GaAl5N6 (space group P31m), (10-10) surface, 4.7 Å film / HSE06@PBE / calculated band gap Eg 3.11 eV
CaGaAl2As(11-20) slab (space group P3m1), 4.2 Å thick / DFT (LDA) / calculated band gap Eg 0.64 eV
InScAlN3 (space group Imm2) / WC / calculated band gap Eg 1.84 eV
zinc germanium nitride (ZnGeN2) (space group R3m), (11-20) slab, 9.5 Å thick / DFT (PBEsol) / calculated band gap Eg 0.35 eV [expt.: bulk ZnGeN2 (Pna21): band gap = 3.42 eV (powder)]
InSbSe3 (space group C2/m) / revPBE+D3(BJ) / calculated band gap Eg 0.00 eV [expt.: InSbSe3 (α, orthorhombic): band gap = 1.1 eV]
body-centered cubic strontium(110) slab, 9.9 Å thick / PW91 / calculated band gap Eg 0.00 eV [expt.: bulk Sr (fcc, Fm-3m): band gap = 0 eV (a metal, no gap)]
InB2N3 (space group P6_3/mcm) / r²SCAN+rVV10 / calculated band gap Eg 2.64 eV
In2AlSb2As (space group P3m1), (11-20) surface, 6.6 Å film / r²SCAN+rVV10 / calculated band gap Eg 0.42 eV